Computed values

hcp nickel in P63/mmc, #194 / DFT (LDA) / N(E) within ~0.2 eV of EF 1.927 states/eV per atom / spin polarisation in the vicinity of the Fermi level -81.59 % / largest single-site spin moment (m_max) 0.605 Bohr magnetons; vs experimental value: Ni (Fm-3m): ordered moment 0.62 μB (for Ni, neutron scattering)
orthorhombic SnGeO4 in Pnc2, #30, biaxially strained by +1.5% in the (001) plane / DFT (r2SCAN) / volume per atom 11 Å³/atom